Calculated properties

Within optB88-vdW, pyrite-type PdSe2(110) (9.0 Å thick layer) is found to have a vacuum work function of 5.08 eV. Experiment gives PdSe2 (puckered pentagonal layered, Pbca) a work function of 4.88 eV (film, 20 layers, Kelvin probe force microscopy).
HfPt2S5Te (Cm) was studied in optB88-vdW, where its heat of formation equals -0.84 eV/atom.
The (010) surface of Y2GaAlN4 (Cm) (3.5 Å film) was studied in r2SCAN, where its electron affinity χ equals 1.78 eV.
Within PBEsol, vanadium on the Zr site in ZrWC2 (R-3m) (1-in-7 replacement) is found to have an a-axis lattice constant of 3.150 Å, a unit cell dimension c of 15.49 Å, an average nearest-neighbor distance at the 6-coordinate dopant site of 2.219 Å and a per-atom volume change ΔV/V0 of -1.735 %.
Hf2ZrTi5N4 (Amm2) was studied in PET-OMat-S (machine-learned potential), where its mean atomic volume equals 13.7 Å³ per atom.
KSbS2(001) (C2/c) (14.6 Å thick layer) was studied in r2SCAN, where its nearest-neighbor distance averaged over all atoms equals 2.614 Å, its z_max − z_min of the slab's atomic positions equals 12.09 Å and its separation of the closest pair of atoms equals 2.350 Å.
Within PBEsol, GaAlO3(100) (Pmn21) (6.1 Å thick layer) (remark: doubtful: the cells may differ in a second way, such as a distortion that only some of them made, so their differences needn't come from the stated change) is found to have an electron affinity χ of 4.15 eV.
Within AM05, rock-salt ZrN(110) (Fm-3m) (9.6 Å thick layer) is found to have a D(E) averaged from about 0.2 eV below to about 0.2 eV above EF of 0.310 states/eV per atom.
Within PBE, a neutral S vacancy in antifluorite Na2S (Fm-3m) (48-atom cell) is found to have an avg. 1NN radial relaxation around the defect (+ outward, − inward) of 0.038 Å and a maximum host-atom displacement of 0.038 Å.
Cd2SeTe(11-20) (R3m) (9.1 Å thick layer) was studied in optB88-vdW (remark: doubtful: it includes the strain energy of another functional's geometry), where its surface formation energy equals 0.38 J m-2.
Within r2SCAN, a neutral missing In atom (v_{In}) in Mg3ZnIn2 (P-62m) (relative to the pure elements, supercell of 36 atoms) is found to have a formation energy of 0.60 eV.
Within MACE-MPA-0 (machine-learned potential), As substituting for S in WSSe (P-3m1) (1 in 8) (remark: doubtful: it includes the strain energy of another functional's geometry) is found to have an energy of substitution of 1.81 eV.
Within PET-OMat-S (machine-learned potential), VTaC2 (P4/mmm) is found to have a mean atomic volume of 10.3 Å³ per atom.
Within revPBE, a (111)-oriented slab of Fe3Pt (~11 Å thick, outermost Fe replaced by Ru) is found to have a net spin moment of 1.16 μB/atom.
Within PBE, the (010) surface of Ge2Sb2Se5 (Cm) (8.4 Å film) is found to have an electron affinity χ of 4.32 eV.
Within HSE06, BiNbTe4(110) (Imma) (11.4 Å thick layer) is found to have a computed electronic band gap of 0.00 eV.
MgZnAl4O8 (F-43m) was studied in rSCAN, where its computed electronic band gap equals 5.31 eV.
Within HSE06, GeSiN2O (Cm) is found to have a computed largest Eg near the Fermi energy of 5.211 eV and a computed energy of the lowest unoccupied state relative to the highest occupied state of 5.211 eV.
In2AgSn (P4/mmm) was studied in PBE (remark: doubtful), where its ⟨vF⟩ equals 7.909 10⁵ m/s.
The (010) surface of SnSi3CGe3 (Cm) (7.6 Å film) was studied in PBE, where its ionization potential equals 4.50 eV.
CrMnTe2(110) (P4/mmm) (5.7 Å thick layer) was studied in PBE, where its vacuum work function equals 4.19 eV.
Ti3SiO8 (C222) was studied in rigid-ion Morse (force field), where its mean atomic volume equals 10.8 Å³ per atom.
tetragonal HfO2(100) (14.1 Å thick layer) was studied in HSE06@PBE, where its computed electronic band gap equals 5.38 eV. Experimentally, bulk HfO2 (amorphous) has a band gap of 5.7 eV (electron energy loss spectroscopy).
Within PBE, SrSn3 (Pm-3m) is found to have a ρ_calc of 6.341 g/cm^3, a nearest-neighbor distance averaged over all atoms of 3.451 Å, an a-axis lattice constant of 4.880 Å and an average distance from Sn to its 12 nearest neighbors of 3.451 Å.
Within vdW-DF-cx, a sheet of Bi2Pd (I4/mmm) (1 layer) is found to have a vacuum work function of 3.62 eV.
Pb substituting for Al in GaAl3N4 (P-43m) (1 in 12) was studied in PBEsol, where its energy of substitution equals 6.28 eV.
Within PET-OMat-S (machine-learned potential), Al2InGaSb4 (P-42m) is found to have a polycrystalline longitudinal elastic wave velocity vl of 4.079 km/s, a transverse sound velocity vt of the polycrystalline aggregate of 2.301 km/s and an elastic-constant Debye temperature TD of 240.8 K.
Within PET-MAD-S 1.6 (machine-learned potential), Bi2Cl5F (I4/mmm) is found to have a bulk modulus B0 of 39 GPa.
Si2GeN4(010) (P21/m) (5.9 Å thick layer) was studied in PBE0@PBE, where its computed minimum direct band gap equals 3.730 eV.
In on the Sn site (In_{Sn}) (next to 6 Ag and 3 Sc) in ScAgSn (P31m) (1-in-9 replacement) was studied in r2SCAN+SOC (remark: doubtful: it includes the strain energy of another functional's geometry), where its energy of substitution equals 0.22 eV.
CsCl-type CoAl was studied in PBEsol, where its D(E) averaged from about 0.2 eV below to about 0.2 eV above EF equals 0.418 states/eV per atom and its ⟨vF⟩ equals 3.232 10⁵ m/s.
The (110) surface of chalcopyrite ZnGeP2 (I-42d) (5.8 Å film) was studied in PBE, where its electron affinity χ equals 5.09 eV. As measured, ZnGeP2 (I-42d) has an electron affinity of 3.58 eV.